Calculated properties

According to PBE0-D3(BJ)//ωB97X-D3(BJ), the gas-phase dissociation SnMe3(acac) → SnMe2(acac) + CH3 (acac: acetylacetonato) (remark: not checked against measurements) has a bond cleavage energy at 0 K of 2.71 eV. At the rev-vdW-DF2//r2SCAN+rVV10 level, the reaction O-H* + Hf(NMe2)4 → O-Hf(NMe2)3* + HNMe2 (Hf(NMe2)4 = tetrakis(dimethylamido)hafnium) at a full inhibitor layer of (dimethylamino)trimethylsilane (bound by SiMe3(NMe2) + H* → SiC3H9* + C2H7N; 2.7 per nm²) on OH-terminated a-MoO$_3$ (4.1 OH/nm²) as a model for molybdenum native oxide (1.46 nm² cell) (remark: not checked against measurements; a surface atom is drawn up, over an unknown barrier; from a constrained structure, not a true saddle; its electronic state is in doubt; may be too low, as electrons probably enter the slab's coarsely sampled conduction band; one patch of a glass that a learned potential made; the top may be a constrained point on the way into the layer) shows a ΔE‡ relative to the separated reactants of 0.14 eV. At the PBEsol on r2SCAN geometries level, Zr_Ti in a-Ti$_{42}$C$_{17}$N$_{41}$ (mean over sites) (remark: not checked against measurements; a learned potential made the glass) shows an E$_{sub}$ with μ_Zr and μ_Ti set to the bulk elements of 0.27 eV. According to DD-RSH-CAM, interstitial Al in C in Fd-3m has a nearest-neighbour distance d$_{NN}$ of Al (neighbour: C), charge +3 of 1.71 Å, a nearest-neighbour distance d$_{NN}$ of Al (neighbour: C), charge +2 of 1.70 Å, a nearest-neighbour distance d$_{NN}$ of Al (neighbour: C), charge +1 of 1.73 Å, a nearest-neighbour distance d$_{NN}$ of Al (neighbour: C), charge 0 of 1.82 Å, a nearest-neighbour distance d$_{NN}$ of Al (neighbour: C), charge -1 of 1.76 Å and a nearest-neighbour distance d$_{NN}$ of Al (neighbour: C), charge -2 of 1.78 Å. At the RPBE//r2SCAN+rVV10 level, the etch step *In + *OH + HI(g) → *In-I + H2O(g) (HI turning OH into H2O, with its I going to In) on amorphous InGaZnO$_4$ (6.9 OH/nm²) (1.16 nm² cell) (remark: not checked against measurements; one patch of a glass that a learned potential made; the surface is metastable, as it has a lower form) shows a pre-reaction adsorption energy, negative for a bound state of 0.16 eV, an E$_{rxn}$, isolated reactants to isolated products of -0.90 eV, a reaction energy from the separated reactants to the separated products, at the best site found of -1.09 eV and a ΔE$_{rxn}$ (separated reactants → adsorbed products, before desorption) of -1.04 eV. At the optB88-vdW//rev-vdW-DF2 level, Ir(CH$_2$CHCH$_2$)$_2$(ads) on IrAl(110) with Al/Ir termination (remark: the same calculation in rev-vdW-DF2 missed its lab check; a bond is so stretched that an adsorbate may be little more than its pieces; some starts fell apart, so it may be short-lived) shows an E$_f$ [reference phases: Ir(s), CH$_4$(g), H$_2$(g)] of 5.36 eV. According to HSE06 ΔSCF, an Al atom (bonded to 3 O at 1.75 to 1.79 Å and 1 N at 1.85 Å; bonded to the added N; 3.7 Å into the amorphous Al2O3 from the interface) at an O vacancy with added N (charge -1; 2.6 Å into the amorphous Al2O3 from the interface) in a stack of non-crystalline Al$_2$O$_3$ layer over a non-crystalline InGaZnO$_4$ underlayer (remark: atoms' shifts narrowly missed their lab check; one small model of the interface; includes a wider rearrangement of the stack; the frozen core made Al's shifts 12% off in test molecules) has an E$_B$ − ⟨E$_B$⟩ for Al 2p (average taken inside the amorphous Al$_2$O$_3$ without the defect) of -0.75 eV. According to DFT (r2SCAN), Ni2Si in Pnma has a formation energy per atom of -0.54 eV/atom. Experiment gives it a formation enthalpy of -141 kJ/mol, or -0.486 eV/atom (thermochemical value of Oelsen and Samson-Himmelstjerna). At the RPBE//rev-vdW-DF2 level, the reaction MoO2F2* → MoO2F* + F* on Mo(110) precovered with 23.2 B per nm² (1.12 nm² cell) (remark: the reactant is unbound in this method, so this means little) shows an E$_a$ from the adsorbed reactant of 0.44 eV. According to rev-vdW-DF2, the band of the rock of SiH3 bonded to Si (2 modes per cell) at the reacting site after the step Si2H6(g) → Si2H5* + H* (at two bonded surface atoms (bare Si and bare Si)) on otherwise H-covered Si(110) (1.3 nm² cell) (remark: not checked against measurements; the product may have lower forms) has a surface-normal component of the infrared intensity per cell of 11 km/mol. At the RPBE//rev-vdW-DF2 level, Co(PF$_3$)$_4$(a) → Co(PF$_3$)$_3$(a) + PF$_3$(a) at the Si-terminated CoSi$_2$(111) surface (remark: this method puts whole depositions too far uphill; the surface itself rearranges) shows a reaction energy with each species adsorbed separately of -1.42 eV. At the HSE06 ΔSCF level, an O atom (bonded to 1 H at 0.99 Å and 2 Si at 1.74 to 1.75 Å; bonded to the added H; 3.5 Å into the amorphous SiO2 from the interface) at interstitial H (charge +1; 4.3 Å into the amorphous SiO2 from the interface) in a stack of SiO$_2$ on (110) silicon (remark: atoms' shifts narrowly missed their lab check; one small model of the interface) shows an E$_B$ − ⟨E$_B$⟩ for O 1s (average taken inside the amorphous SiO$_2$ without the defect) of 3.80 eV.